Computed values

compound, space group, theory, calculated band gap [eV], measured
UCu4Al8, "I4/mmm, No. 139", r2SCAN, 0.0, -
SrAl2Se4, "Cccm, No. 66", HSE06, 3.9, -
B2 ScPd, -, r2SCAN+rVV10, 0.0, "band gap = 0 eV (CsCl type, a metal, no gap)"
NbTe3, "P2_1/m, No. 11", rev-vdW-DF2, 0.0, -
CuTaO3, "R-3c, No. 167", HSE06, 2.1, "band gap = 2.23 eV (powder, diffuse reflectance)"
CuKrI, "P4/nmm, No. 129", r2SCAN+D4, 2.6, -
BaTh2As3, "P-3m1, No. 164", r2SCAN, 0.0, -
Cd(H2PO2)2, C2/c, r2SCAN+rVV10, 5.2, -
delafossite copper indium oxide, "R-3m, No. 166", HSE06, 1.7, -